First-principles data

* (131)-oriented Mg$_{2}$Rh$_{3}$Zn surface (Cmmm): r2SCAN work function 4.42 eV
* kappa-phase CoHf$_{9}$Mo$_{4}$: r2SCAN+rVV10 volume 19.3 Å³/atom
* Ca24CuMg7O32 (Fmmm): r2SCAN0 (remark: the magnetic order is undecided) largest atomic moment 0.80 μB, magnetisation 0.01 T
* La3Ga5ZrO14 (P321): HSE06 calculated band gap 5.59 eV
* AuLaPd$_{2}$ (P4/mmm): r2SCAN magnetic moment 0.00 μB/atom
* Zr2Pd2Ag (I4/mmm): r2SCAN magnetic moment 0.00 μB/atom
* AsFe$_{48}$Sn$_{15}$ (Fmm2): r2SCAN density 8.36 g/cm³, energy above competing phases 69 meV/atom, cohesive energy 4.25 eV/atom, states at Fermi level 0.56 per eV per atom
* MgCoSi2 (Cmcm), (010) surface: RPBE (remark: on (010), N next to Mg, H to Si) barrier to splitting gaseous NH3 in RPBE 0.15 eV, barrier to splitting adsorbed NH3 in RPBE 1.03 eV, transition-state energy for splitting NH3 in RPBE 0.153 eV, energy of NH3's fragments side by side in RPBE -1.00 eV
* defect chalcopyrite HgIn$_{2}$Te$_{4}$: HSE06 calculated least direct gap 1.30 eV [experiment: band gap = 0.86 eV (defect chalcopyrite (uncertain), 298 K)]
* GaGe2Sb (I-42d): HSE06 calculated band gap 0.41 eV
* orthorhombic tritantalum pentanitride: r2SCAN (remark: without LO-TO splitting) highest zone-center phonon 898 cm-1 [experiment: Ta3N5 (orthorhombic Ta3N5, Cmcm): highest zone-centre phonon = 910 cm⁻¹ (film, 300 K, Raman spectroscopy)]
* Hf$_{3}$O (R$\bar{3}$c): r2SCAN+rVV10 volume 17.0 Å³/atom
* Cu$_{3}$Ga$_{8}$Pd (Pm$\bar{3}$m): r2SCAN shear modulus 32 GPa, Young's modulus 86 GPa
* Na$_{4}$O$_{6}$ (Cc): HSE06 calculated band gap 1.78 eV
* CaGaGeH (P3m1), (11-20) surface: r2SCAN surface energy 0.88 J/m2
* (11$\bar{1}$)-oriented barium bromate surface (C2/c): r2SCAN surface energy 0.31 J/m2